DFT results

Zr10Si3Sb3F (space group P-62m), no spin / r²SCAN / volume 20.3 Å³/atom
OF2 (space group Aea2) / r2SCAN+rVV10 / energy of formation -0.02 eV/atom
Pd5Al2Si (space group Pbam) / r²SCAN / energy of formation -0.77 eV/atom
Mg16Co15Ge16As (space group I-42m) / r²SCAN / largest atomic moment 1.13 μB / magnetisation 0.00 T / size of the spin polarisation at Fermi level 0.00 %
Zn2Mo3O8 (space group P6_3mc), substitutional Al on the Mo site / r2SCAN, against HSE06's band edges / defect's donor level, below the conduction-band bottom 1.79 eV / defect's acceptor level, above the valence-band top 1.96 eV / defect's deepest level, from the nearer band edge 1.13 eV / peak of the defect's emission 1.31 eV / defect's classical barrier to capture 0.67 eV
Cd7Ga8SnP8S8 (space group P1) / r2SCANh / net moment 0.00 μB/atom
ZnGa4As4S (space group R3m), (11-20)-oriented surface / r2SCAN+rVV10 / semilocal electron affinity 4.00 eV / semilocal ionisation energy 5.09 eV
In3AsSe3 (space group Cm), start: r²SCAN / GW (G0W0@r2SCAN) / calculated band gap 1.12 eV
Cu2MoO5 (space group C2/m) / r²SCAN / calculated band gap 1.00 eV
C4P2F12 (space group P21/c) / r2SCAN+rVV10 / calculated band gap 4.45 eV
ScPt6Sb (space group P4/mmm) / r2SCAN+rVV10 / volume 16.0 Å³/atom
LaIr3Ge2 (space group P6/mmm) / r²SCAN / volume 17.7 Å³/atom
FePd3 (space group I4/mmm) / r²SCAN / shear modulus 61 GPa / Young's modulus 166 GPa
HfPtAl (space group Pnma) / r²SCAN / energy of formation -1.09 eV/atom
TiO2-II (space group Pbcn), F interstitial / the study of a defect in HSE06 (with r2SCAN's lattice and size correction) / defect's donor level by HSE06, below the conduction-band bottom 1.81 eV / defect's acceptor level by HSE06, above the valence-band top 2.40 eV / defect's deepest level by HSE06, from the nearer band edge 1.81 eV
Y5Sb4Se (space group Immm), (010)-oriented surface / RPBE / adsorption energy of N by RPBE 0.47 eV
La3Mg4Sn4 (space group Immm) / r²SCAN / net moment 0.06 μB/atom
Nb4InAlC2 (space group P-6m2) / r²SCAN / density 7.34 g/cm³ / energy above competing phases 6 meV/atom / cohesive energy 6.42 eV/atom / states at Fermi level 0.44 per eV per atom
orthorhombic MgGeN2 (space group Pna2_1) / r²SCAN / density 4.42 g/cm³ / energy above competing phases -255 meV/atom / cohesive energy 4.53 eV/atom; vs experiment: density 4.41 g/cm³ (X-ray density, X-ray powder diffraction)
Y24Al7RhO48 (space group P1) / r²SCAN / bulk modulus 149 GPa
V4Ge2C (space group Pbam) / r²SCAN / bulk modulus 187 GPa
Pd48CuP15 (space group Cm), no spin / r²SCAN / energy of formation -0.48 eV/atom
Sc2Zr3N4 (space group C2/m), (20-3)-oriented surface / r²SCAN / work function 2.68 eV
NaPd2Ag (space group I4/mmm) / r²SCAN / shear modulus 36 GPa / Young's modulus 95 GPa
Ca3NiMnO6 (space group R-3c) / r²SCAN / largest atomic moment 2.46 μB / magnetisation 0.00 T / lead of parallel spins over the best other order -19 meV per magnetic atom; vs experiment: ordered moment 2.2 μB (for Mn, neutron powder diffraction)
La3Co2Al3 (space group Cmcm) / r²SCAN / spin polarisation of the current, negative for the minority spin 79 % / lowest plasma frequency of any direction 1.83 eV / highest plasma frequency of any direction 2.39 eV / resistivity times mean free path 33.7 10⁻¹⁶ Ω m² / resistivity times mean free path, along the best axis 26.8 10⁻¹⁶ Ω m² / resistivity times mean free path, along the worst axis 43.1 10⁻¹⁶ Ω m²
La2NHCl2 (space group Ibam) / HSE / energy of formation -1.97 eV/atom
PtIn6Ge2O9 (space group Fm-3m) / HSE / calculated band gap 2.55 eV
Cu2CdGeSe4 (space group Pmn21) / r²SCAN / energy of formation -0.41 eV/atom
LaNiO3 (space group R-3c) / r²SCAN / bulk modulus 187 GPa; vs experiment: bulk modulus 188 GPa (powder, room-temperature measurement)
EuNiIn5 (space group P4/mmm) / r²SCAN / bulk modulus 61 GPa
Lu16Cu15NbO48 (space group P-1) / r2SCAN+U / volume 10.9 Å³/atom